r2SCAN predicts that ordered MgSe$_{0.5}$Te$_{0.5}$ (No. 160) has an atomic volume of 29.9 Å³/atom.
Tersoff (force field) gives ordered Ge$_{0.125}$Si$_{0.875}$ (No. 35) (3 GPa) an atomic volume of 20.9 Å³/atom.
Measurements on unstrained HGaO2 (Pnma) find a volume of 8.22 Å³/atom (293 K, diffraction). PBEsol gives α-HGaO$_{2}$ (uniaxial strain ∥ [010]: +1.5%) an atomic volume of 8.2 Å³/atom.
PBEsol gives Ni8GeSi7 (Pm) (+4.5% uniaxial strain along [100]) an atomic volume of 12.0 Å³/atom.
GFN1-xTB (tight binding) gives SnGe (Imm2) (+1.2% biaxial strain in the (100) plane) an atomic volume of 28.6 Å³/atom.
PBE+D3(BJ) predicts that Zn$_{6}$S$_{5}$Se (No. 156) has an atomic volume of 19.9 Å³/atom.
Experimentally, unstrained Pt2Si (I4/mmm) has a volume of 15.49 Å³/atom (diffraction). r2SCAN+SOC predicts that beta-Pt$_{2}$Si ((0001)-plane biaxial strain: -3%) has an atomic volume of 14.4 Å³/atom.
PBE gives the gallium aluminum antimonide Ga$_{2}$AlSb$_{3}$ (No. 44) (uniaxial strain ∥ [100]: +3%) an atomic volume of 30.6 Å³/atom.
MACE-MPA-0 (machine-learned potential) gives CuCr$_{2}$S$_{2}$Te$_{2}$ (No. 8) ((100)-plane biaxial strain: -1.5%) an atomic volume of 20.6 Å³/atom.
SevenNet-l3i5 (machine-learned potential) gives Mg2CdZnO4 (P4/mmm) (-3% biaxial strain in the (001) plane) an atomic volume of 10.7 Å³/atom.
PBEsol gives InAlN2 (P3m1) (at 4.5 GPa) an atomic volume of 12.6 Å³/atom.
rev-vdW-DF2 gives W$_{3}$SnS$_{7}$Se (No. 156) an atomic volume of 19.3 Å³/atom.
PBE predicts that the iron nickel nitride FeNiN (No. 123) ((001)-plane biaxial strain: +1.5%) has an atomic volume of 10.0 Å³/atom.
When TiPt (Pm-3m) is measured, the volume is 16.26 Å³/atom (diffraction). r2SCAN predicts that β-TiPt has an atomic volume of 15.8 Å³/atom.
MACE-MPA-0 (machine-learned potential) predicts that WMoZn12 (R-3m) (-4.5% biaxial strain in the (0001) plane) has an atomic volume of 15.3 Å³/atom.
As measured, LaBO3 (Pnma) has a volume of 12.39 Å³/atom (296 K, diffraction). SevenNet-0 (machine-learned potential) predicts that LaBO$_{3}$ (No. 62) has an atomic volume of 12.7 Å³/atom.
PET-OMat-S+D3(BJ) (machine-learned potential) gives the scandium gallium aluminum nitride Sc$_{4}$GaAl$_{2}$N$_{7}$ (No. 160) an atomic volume of 10.1 Å³/atom.
PBE predicts that Ru3IrO8 (Cmmm) (+1% biaxial strain in the (010) plane) has an atomic volume of 10.9 Å³/atom.
PET-MAD-S 1.6+D3(BJ) (machine-learned potential) gives ScSbSeTe$_{2}$ (No. 8) an atomic volume of 27.3 Å³/atom.
Measurements on unstrained FeTe2 (Pnnm) find a volume of 21.44 Å³/atom (diffraction). PBE gives marcasite FeTe$_{2}$ (No. 58) (uniaxial strain ∥ [010]: -3%) an atomic volume of 20.9 Å³/atom.
r2SCAN gives the Cu-In compound Cu$_{3}$In (No. 221) an atomic volume of 13.8 Å³/atom.
PBE gives the Rh-Cd compound RhCd (No. 194) an atomic volume of 20.7 Å³/atom.
Experimentally, MnPd (Pm-3m) has a volume of 15.63 Å³/atom (diffraction). PBEsol predicts that B2 MnPd (Pm-3m) (remark: not the ground state) has an atomic volume of 14.5 Å³/atom.
PBEsol gives WTeO6 (Fm-3m) an atomic volume of 13.6 Å³/atom.
PET-OMat-S (machine-learned potential) predicts that rock-salt SnP (No. 225) has an atomic volume of 21.9 Å³/atom.
PBEsol gives the palladium nickel boride Pd$_{2}$NiB$_{3}$ (No. 63) an atomic volume of 9.4 Å³/atom.
rev-vdW-DF2 gives ordered TiSe$_{1.5}$Te$_{0.5}$ (No. 156) an atomic volume of 23.3 Å³/atom.
PBEsol gives Mg$_{3}$Hg$_{3}$S$_{5}$Se (No. 156) an atomic volume of 19.5 Å³/atom.
SevenNet-0 (machine-learned potential) gives cubic perovskite CsCdF3 (Pm-3m, No. 221) (biaxially strained by +2% in the (001) plane) an atomic volume of 19.6 Å³/atom.
PBEsol predicts that ordered Ge$_{0.2}$Si$_{0.8}$ (No. 160) ((0001)-plane biaxial strain: -0.75%) has an atomic volume of 20.3 Å³/atom.
PBE predicts that the Ti-W-Al compound TiWAl (No. 187) (5 GPa) has an atomic volume of 15.5 Å³/atom.
MACE-MPA-0 (machine-learned potential) gives Co$_{6}$ZrSiGe$_{5}$ (No. 183) (10 GPa) an atomic volume of 12.5 Å³/atom.